DFT results

Compound, Space group, System, Theory, Result, measured
MgZnO2, P3m1, "F substituting for O (site 2 of 6), 16.7% F", DFT-PBEsol, "lattice parameter a 3.266 Å; c 16.11 Å; doped-site bond distance d_avg, averaged over the 4 nearest neighbours 2.214 Å; volume change per atom 4.569 %", -
ZrTiSi4, F222, -, DFT-PBEsol, lattice parameter a 4.919 Å; lattice parameter b 8.413 Å; c 8.746 Å; theoretical density 4.614 g/cm3; average nearest-neighbor distance 2.590 Å; mean nearest-neighbour (NN) distance of titanium for a coordination number of 10 2.741 Å, -
B2 nickel monoaluminide, -, -, DFT-PBEsol, lattice parameter a 2.862 Å; theoretical density 6.069 g/cm3; average nearest-neighbor distance 2.478 Å; mean nearest-neighbour (NN) distance of aluminum for a coordination number of 8 2.478 Å, "a = 2.887 Å (B2), density 5.86 g/cm³"
RuCo2NiSi8, Cm, -, DFT-PBEsol, lattice parameter a 12.72 Å; lattice parameter b 3.783 Å; c 6.650 Å; theoretical density 5.285 g/cm3; average nearest-neighbor distance 2.308 Å; interaxial angle β in the conventional cell 99.48 deg, -
tetragonal gallium antimonide, P4/nmm, -, DFT-PBE, lattice parameter a 4.519 Å; theoretical density 6.109 g/cm3; average nearest-neighbor distance 2.833 Å; mean nearest-neighbour (NN) distance of antimony for a coordination number of 4 2.833 Å, "GaSb (zincblende, F-43m): density 5.614 g/cm³"
cubic niobium nickel silicide NbNiSi, F-43m, -, DFT-PBEsol, lattice parameter a 5.615 Å, -
AlCNb2 MAX phase, P63/mmc, "Zn on the Al site (ZnAl), substitution level 1/8", DFT-PBEsol, "lattice parameter a 3.089 Å; c 13.83 Å; doped-site bond distance d_avg, averaged over the 12 nearest neighbours 2.970 Å; volume change per atom -0.053 %", -
HfWCN, P3m1, "S substituting for N, 11.1% S", DFT-PBEsol, "lattice parameter a 2.991 Å; c 5.820 Å; doped-site bond distance d_avg, averaged over the 6 nearest neighbours 2.374 Å; volume change per atom 2.483 %", -
metallic lithium, -, "(110) surface slab, approximately 10 Å thick", DFT-PBEsol, lattice parameter a 3.435 Å; lattice parameter b 4.858 Å; average nearest-neighbor distance 2.900 Å; thickness between the outermost atoms 7.108 Å, -
MnCoNi6, P4/mmm, -, DFT-PBE, lattice parameter a 3.544 Å; c 7.120 Å, -
Hf3ZrS5Se3, Cm, -, r2SCAN+D3(BJ), lattice parameter a 24.93 Å; lattice parameter b 3.683 Å; c 6.377 Å; theoretical density 5.998 g/cm3; average nearest-neighbor distance 2.573 Å; interaxial angle β in the conventional cell 104.5 deg, -
monoclinic ordered In0.5Ga0.5N, Cm, -, DFT-PBEsol, lattice parameter a 12.44 Å; lattice parameter b 3.342 Å; c 7.949 Å, -
orthorhombic rhodium platinum oxide RhPtO4, Cmmm, "Bi on the Pt site (BiPt), substitution level 1/4", DFT-PBE, "lattice parameter a 6.544 Å; lattice parameter b 6.544 Å; c 3.200 Å; doped-site bond distance d_avg, averaged over the 6 nearest neighbours 2.147 Å; volume change per atom 4.343 %", -
elpasolite Cs2NaLaCl6, Fm-3m, -, DFT-PBEsol, lattice parameter a 10.90 Å, a = 10.992 Å (X-ray powder diffraction)
monoclinic barium tantalum titanium oxide Ba3TaTi2O9, P2/m, "Fe on the Ti site (FeTi), substitution level 1/4", DFT-PBEsol, "lattice parameter a 5.689 Å; lattice parameter b 4.020 Å; c 8.988 Å; doped-site bond distance d_avg, averaged over the 6 nearest neighbours 2.093 Å; volume change per atom 0.753 %", -
tetragonal silver indium gallium telluride Ag2InGaTe4, I-4, "Sn on the Ga site (SnGa), substitution level 1/5", DFT-r2SCAN, "lattice parameter a 6.458 Å; c 12.64 Å; doped-site bond distance d_avg, averaged over the 4 nearest neighbours 2.905 Å; volume change per atom 1.789 %", -